Calculated properties

According to HSE, GeS2 [C2/c] has a computed electronic band gap of 2.84 eV. In the lab, GeS2 (phase not stated) shows a band gap of 3.4 eV.
At the r2SCAN+rVV10 level, Sc3ZrO [Cm] shows a computed electronic band gap of 0.00 eV.
According to r2SCAN+rVV10, Li2BaSb2 [I4/mmm] has a computed electronic band gap of 0.08 eV.
According to r2SCANh, TlSr20Au7O32 [I-42m] has a computed electronic band gap of 2.83 eV.
According to HSE, NaBa2InO4 [P4/mmm] has a computed electronic band gap of 1.47 eV.
According to HSE, Au3TaTe4 [P-43m] has a computed electronic band gap of 1.76 eV.
At the HSE level, KNaSi2O5 [P21/c] shows a computed electronic band gap of 6.42 eV.
According to r²SCAN, CaNdTe2 [P4/nmm] (remark: 4f levels left out) has a computed electronic band gap of 0.00 eV.
At the r²SCAN level, Ta4CN [P-3m1] shows a computed electronic band gap of 0.00 eV.
At the r²SCAN level, Sc3Te2S2 [C2/m] shows a computed electronic band gap of 0.00 eV.
At the GW (G₀W₀@r2SCAN) level, CsCd(NO2)3 [R3] (start: r²SCAN) shows a computed electronic band gap of 5.66 eV.
At the HSE level, InPF6 [R-3m] shows a computed electronic band gap of 5.69 eV.
According to an optimally tuned hybrid with spin-orbit coupling, Ag2AlBS4 [I-4] has a computed electronic band gap of 3.67 eV.
At the G0W0 with spin-orbit coupling level, LiGe2P3 [Cmc21] shows a computed electronic band gap of 1.80 eV.
According to HSE, Be35FeSe36 [P1] has a computed electronic band gap of 3.19 eV.
At the HSE level, zinc blende BeTe shows a computed electronic band gap of 2.66 eV. Experimentally, it has a band gap of 2.8 eV.
At the HSE level, BaTb2O4 [Pnma] (remark: 4f levels left out) shows a computed electronic band gap of 4.72 eV.
At the HSE level, Rb4OBr2 [P-62m] shows a computed electronic band gap of 2.45 eV.
According to HSE, Al17O21N3 [P1] has a computed electronic band gap of 5.87 eV.
According to HSE, Ca5Sb2Te2 [Cmce] has a computed electronic band gap of 1.25 eV.
According to HSE, Sc2Te [Pnma] has a computed electronic band gap of 0.00 eV.
According to HSE, MgZnSnO4 [Imma] has a computed electronic band gap of 3.93 eV.
According to r²SCAN, TaRuSi [Ima2] has a computed electronic band gap of 0.00 eV. When it is measured, the band gap is 0 eV (a metal, no gap).
At the HSEsol level, KAg15Al16Te8Se24 [P1] shows a computed electronic band gap of 2.16 eV.
At the HSE level, Er2(CN2)NBr [Cmmm] (remark: 4f levels left out) shows a computed electronic band gap of 2.89 eV.
At the HSE level, ZrSnO4 [Cmmm] shows a computed electronic band gap of 3.89 eV.
At the HSE level, NdLuO3 [Pnma] (remark: 4f levels left out) shows a computed electronic band gap of 6.17 eV.
At the HSE06 with spin-orbit coupling level, InS [I4/mmm] shows a computed electronic band gap of 0.62 eV. In experiments on InS (β, orthorhombic, Pnnm), the band gap is 2.07 eV (indirect).
According to DD-RSH-CAM with spin-orbit coupling, RhI3 [C2/m] has a computed electronic band gap of 1.86 eV. In the lab, it shows an optical gap of 1.2 eV (powder).
According to r2SCAN+rVV10, Sc2Rh3Au3 [P4mm] has a computed electronic band gap of 0.00 eV.
At the G0W0 with spin-orbit coupling level, RhSbSe [P213] shows a computed electronic band gap of 1.27 eV.
According to r²SCAN, ordered ZrGe0.25Si1.75 [P-1] has a computed electronic band gap of 0.00 eV.